DFT results

With rev-vdW-DF2, we obtain for hexagonal CsSb (P63/mmc) a density of states within about 0.2 eV of the Fermi energy of 4.573 states/eV per atom and a mean carrier speed at the Fermi energy of 0.846 10⁵ m/s.
Calculations on rhombohedral In5Au2Sb7 (R3m) with PBEsol yield a V/N of 32.5 A^3/atom.
Calculations on IrCoNi6Si8 (Pm) with MACE-MPA-0 (machine-learned potential) yield an E_f of -0.54 eV atom⁻¹.
With GLLB-SC, we obtain for wurtzite AlP (P63mc) a me* of 0.33 m_0.
Calculations on HO (P41212) with r²SCAN+D3(BJ) yield a calculated minimum direct band gap of 5.125 eV.
With PBEsol, we obtain for a 2D sheet of VCrBr6 a WF of 5.55 eV.
With r²SCAN, we obtain for orthorhombic MgHg2ZnO4 (Pmmm) (at a pressure of 4 GPa) a V/N of 12.2 A^3/atom.
With r²SCAN, we obtain for Ca3Pb (Pm-3m) (+1% biaxial strain in the (110) plane) a strain energy per atom of 1.360 meV atom⁻¹ and a mean in-plane normal stress in the tension-positive convention of 0.732 GPa.
With PET-OMat-S (machine-learned potential), we obtain for cubic AgS3 (Im-3m) (remark: without LO-TO splitting) a highest-frequency Γ mode without LO–TO splitting of 239 cm^-1.
Calculations on a 2D sheet of SnSe with r²SCAN (remark: doubtful: it relaxed to a cell whose proportions differ from the given one's by over 8%) yield an ionization potential (IP) of 4.73 eV.
Calculations on K2NiF4-type Ba2PbO4 with r²SCAN yield a V/N of 18.1 A^3/atom. When it is measured, the volume is 17.44 Å³/atom (diffraction).
With r²SCAN+rVV10, we obtain for TaMoSSe3 (P3m1) (+1% biaxial strain in the (0001) plane, other dimensions held) a density of states within about 0.2 eV of the Fermi energy of 0.421 states/eV per atom.
With MACE-MPA-0 (machine-learned potential), we obtain for monoclinic LiNa7O4 (C2/m) (remark: without LO-TO splitting) a highest-frequency Γ mode without LO–TO splitting of 754 cm^-1.
Calculations on tetragonal GeO2 (P43212) with PBE0@PBE yield a calculated minimum direct band gap of 6.077 eV. Measurements on GeO2 (rutile, P42/mnm) find a band gap of 4.68 eV (10 K, optical absorption).
Calculations on orthorhombic WAl (Cmmm) with rev-vdW-DF2 yield a density of states within about 0.2 eV of the Fermi energy of 0.455 states/eV per atom.
With PBEsol, we obtain for trigonal CdHgSSe (P3m1) a V/N of 26.8 A^3/atom.
With SevenNet-l3i5 (machine-learned potential), we obtain for orthorhombic CrPbO4 (Cmmm) (ε_biax = +1% in the (001) plane) a strain energy per atom of 1.060 meV atom⁻¹ and a mean in-plane normal stress in the tension-positive convention of 1.381 GPa.
With MACE-MPA-0 (machine-learned potential), we obtain for 10H-ZnS (P63mc) (ε_biax = -0.8% in the (0001) plane) a V/N of 20.0 A^3/atom. When unstrained ZnS (10-layer polytype, P63mc) is measured, the volume is 19.76 Å³/atom (diffraction).
With HSE06, we obtain for orthorhombic TiGe3O8 (Immm) (with the lattice vectors of TiSi3O8) a calculated band gap of 3.96 eV.
Calculations on BC8 Ge with r²SCAN yield a density of states within about 0.2 eV of the Fermi energy of 0.152 states/eV per atom.
With MACE-MPA-0 (machine-learned potential), we obtain for monoclinic Cd2SnSiN4 (Pc) a V/N of 14.1 A^3/atom.
With GW (G0W0@PBE), we obtain for orthorhombic PbBr2 (Cmce) (ε_biax = +3% in the (001) plane) a calculated minimum direct band gap of 3.793 eV. When unstrained PbBr2 (Pnma) is measured, the band gap is 4.1 eV (8 K, two-photon excitation spectroscopy).
With r²SCAN+D3(BJ), we obtain for trigonal NbWSe3Te (P3m1) (+2% axial strain in the [1-100] direction) an average transverse strain of -0.384 %.
With PBE, we obtain for orthorhombic Fe2Pt3Ni3 (Cmmm) (at a pressure of 10 GPa) a maximum first-shell Ni–neighbour separation r_max of 2.761 angstrom and a (V − V0)/V0 of -4.261 %.
With r²SCAN, we obtain for cubic TiTaRu2 (Fm-3m) (at a pressure of 3 GPa) a mean carrier speed at the Fermi energy of 3.636 10⁵ m/s.
Calculations on Ba2PbSnO6 (P4/mmm) (-1.5% biaxial strain in the (001) plane) with PBEsol yield a calculated band gap of 0.00 eV.
With PBEsol, we obtain for Cu2CdSiSe4 (I-4) (+1.2% biaxial strain in the (001) plane) a me* of 0.06 m_0.
With GFN1-xTB (tight binding), we obtain for orthorhombic PbGe7 (Pmm2) a V/N of 26.2 A^3/atom.
With MACE-MPA-0 (machine-learned potential), we obtain for tetragonal La2ScAlO6 (P4/mmm) a lowest zone-center optical phonon frequency (negative if imaginary) of -94.82 cm^-1.
With PBE, we obtain for orthorhombic TiNb3Ru4 (Cmmm) a density of states within about 0.2 eV of the Fermi energy of 1.041 states/eV per atom.
Calculations on 4H-BaSrMn2O6 ((0001) plane strained biaxially by +3%, remaining dimensions unchanged) with PBEsol (remark: not the ground state) yield a net magnetization of 0.60 Bohr magnetons per atom.
Calculations on cubic perovskite PbSnO3 (Pm-3m) with r²SCAN (remark: without LO-TO splitting) yield a highest-frequency Γ mode without LO–TO splitting of 684 cm^-1.